Simulation summary

[PBEsol] Ta8Co in I4/mmm: bulk modulus = 213 GPa
[HSE06+BSE] disodium hexafluorozirconate in P-31m, trigonal: binding energy of the lowest direct exciton = 3.848 eV, energy of the lowest bright exciton = 6.102 eV, refractive index at 589 nm with excitons = 1.517
[r2SCAN] C5OsSe5 in C2/c, monoclinic (remark: doubtful: it includes the strain energy of another functional's geometry): energy of formation = 0.9 eV per atom
[PBEsol] hcp aluminium: volume = 16 Å³ per atom [measured: Al (Fm-3m): volume 16.60 Å³/atom (diffraction)]